Calculated properties

- InGa2AlO6 (space group R3): MACE-MPA-0 (machine-learned potential) formation energy per atom -2.18 eV atom⁻¹
- Fe₂CoNi (space group P4/mmm, no. 123), -0.5% biaxial strain parallel to (001): PW91 net spin moment 1.87 μB per atom
- SrPbRu₂O₆ (space group I4̄2m, no. 121), +1% biaxial strain parallel to (001): DFT (PBE) atomic volume 12.7 Å3/atom
- HfCl₄ (space group P2/c, no. 13), shear strain of +6.75% between the [010] and [001] directions: DFT (PBEsol) theoretical E_g (direct) 3.835 eV
- Zr₂TaNbSi₄ (space group P2/m, no. 10), -1% biaxial strain parallel to (100): DFT (PBEsol) atomic volume 17.6 Å3/atom
- ZrSiO₄ (space group Cmmm, no. 65), at a pressure of 12 GPa: DFT (PBEsol) a 6.285 angstrom, b-axis length 6.436 angstrom, lattice parameter c 2.921 angstrom, crystallographic density D_x 5.152 g/cm³, mean distance to the closest neighbouring atom 1.829 angstrom, distance from silicon to the closest atom in its first coordination shell 1.744 angstrom [measured: ZrSiO4 (zircon, I41/amd) at ambient pressure: density 4.7 g/cm³ (mineral)]
- Heusler MnRu₂Si (space group Fm3̄m, no. 225), +3% biaxial strain parallel to (001), zero out-of-plane strain: DFT (PBEsol) net spin moment 0.75 μB per atom
- cubic perovskite LaAlO₃, -2% biaxial strain parallel to (001): DFT (PBE) (remark: without LO-TO splitting) highest optical phonon frequency at Γ 720 cm⁻¹
- Al₇PAs₆ (space group R3m, no. 160): DFT (PBE) crystallographic density D_x 3.436 g/cm³, mean distance to the closest neighbouring atom 2.457 angstrom, a 4.028 angstrom, lattice parameter c 69.06 angstrom, avg. NN distance at the Al site (4 neighbors) 2.467 angstrom
- CdSnO₃ (space group R32, no. 155): PBE+D3(BJ) theoretical E_g (direct) 0.405 eV [measured: CdSnO3 (Pnma): band gap 3.0 eV (powder)]
- Sr₂TiSnO₆ (space group I4/m, no. 87), [100] axis strained uniaxially by +1.6%: rigid-ion Morse (force field) (remark: doubtful: this method may have relaxed the cell to another structure than the given one) atomic volume 12.8 Å3/atom
- CdZnSi₂O₆ (space group R3, no. 146): DFT (PBEsol) theoretical E_g (direct) 2.870 eV
- InAlO3 (space group R32): r2SCAN meta-GGA (remark: doubtful: it includes the strain energy of another functional's geometry) formation energy per atom -2.52 eV atom⁻¹
- AgTlSe₂ (space group I4̄m2, no. 119): SevenNet-l3i5 (machine-learned potential) (remark: doubtful: it relaxed to a cell whose proportions differ from the given one's by over 8%; without LO-TO splitting) highest optical phonon frequency at Γ 156 cm⁻¹
- ordered Ge₀.₅Si₀.₅O₂ (space group I4̄, no. 82): MACE-MPA-0+D3(BJ) (machine-learned potential) elastic constant C44 21.75 GPa, Hill-averaged Poisson ratio 0.159, longitudinal sound speed in the polycrystalline material 4.402 km/s, transverse elastic wave velocity in the polycrystal 2.802 km/s, θ_D^el 368.5 K
- LaBiAl2O6 (space group R32): DFT (PBEsol) direction-averaged hole mass m_h (harmonic mean) 1.737 m₀
- Sc₄COCl₄, 2D form: r2SCAN meta-GGA E_vac − E_F 4.21 eV
- W2TeO9 (space group P-3m1): HSE06@PBE theoretical energy gap 3.51 eV
- ordered Hg₀.₅Zn₀.₅S (space group P3m1, no. 156): Stillinger-Weber (force field) lowest zone-center optical phonon frequency (negative if imaginary) 74.55 cm⁻¹
- NbV₂Si₆ (space group C2/m, no. 12): DFT (PBE) formation energy per atom -0.41 eV atom⁻¹
- Mg₂CdZnO₄ (space group Pm, no. 6): DFT (PBE) atomic volume 13.3 Å3/atom
- Al₂Cu (space group I4/mmm, no. 139), at a pressure of 9 GPa: DFT (PBEsol) (remark: without LO-TO splitting) highest optical phonon frequency at Γ 322 cm⁻¹
- LaRuSi (space group P4/nmm, no. 129): DFT (PBE) (remark: without LO-TO splitting) highest optical phonon frequency at Γ 347 cm⁻¹
- Y3Si6N11 (space group P4bm): DFT (PBEsol) a 9.889 angstrom, lattice parameter c 4.847 angstrom, crystallographic density D_x 4.128 g/cm³, mean distance to the closest neighbouring atom 1.813 angstrom